monoclinic TaSnPt2Se8 [Pm]; HSE06+D3(BJ); DOS near E_F (about ±0.4 eV): 0.188 states/eV per atom
trigonal Mg3Y3Zn2Al [P31m], V_Zn[0] center, 27-atom supercell, elemental reference states; r²SCAN; E_form: 1.8 eV
orthorhombic ScOBr [Pmmn], 2D sheet, number of layers: 3; SevenNet-l3i5+D3(BJ) (machine-learned potential); cleavage energy: 0.2 J/m^2
orthorhombic BeHgS2 (010) surface [Pmn21], 22.9 Å thick film; TM; ionization potential: 5.4 eV
tetragonal BaY2O2 (101) surface [I4/mmm], 7.7 Å thick film; HSE; WF: 2.4 eV
D03 Fe3Ga, Zn_Ga center, sublattice concentration 1/8; GGA-PBEsol; DOS near E_F (about ±0.4 eV): 1.013 states/eV per atom; spin polarization near the Fermi level: -24.94 %; total magnetization of the cell: 47.79 μ_B; highest spin moment of any atom: 2.390 μ_B
wolframite-type ScNbO4 (010) surface [P2/c], 5.7 Å thick film; HSE; ionization potential: 8.9 eV
monoclinic InGa2P2Sb [Cm]; r²SCAN+D4+SOC (remark: doubtful: it includes the strain energy of another functional's geometry); formation energy from the elements: -0.3 eV/atom
rhombohedral Ag3Cu2 [R-3m], Pb_Ag center (next to 12 Ag), sublattice concentration 1/21; r²SCAN; DOS near E_F (about ±0.4 eV): 0.279 states/eV per atom
hexagonal UAuSn [P63/mmc]; GGA-PBEsol; formation energy from the elements: -0.2 eV/atom
hexagonal Sr2Zn6Ga3 (10-10) surface [P-62m], 13.3 Å thick film; HSE; DOS near E_F (about ±0.2 eV): 0.351 states/eV per atom
orthorhombic Mn4Co3CuZn8 [Fmmm]; PBEsol+DMFT; calculated band gap: 0.0 eV
La2MoO6 [I41/acd]; HSE; calculated widest DOS gap near the Fermi level E_F: 4.009 eV; calculated energy gap between occupied and unoccupied states: 4.009 eV; vs experiment: optical gap 3.65 eV (at an unstated temperature, by reflection spectroscopy, on a powder)
Sc2SbBi [Pbcm]; optB86b-vdW; DOS near E_F (about ±0.4 eV): 0.298 states/eV per atom
Au1 K5 P2 [P63/mmc, No. 194], Rb substituting for K (next to 7 K and 4 P), site fraction 1/30; LDA; calculated widest DOS gap near the Fermi level E_F: 0.338 eV; calculated energy gap between occupied and unoccupied states: 0.338 eV
trigonal CsPbTlBr6 (11-20) surface [P312], 11.3 Å thick film; GGA-PBEsol; calculated smallest direct gap: 1.555 eV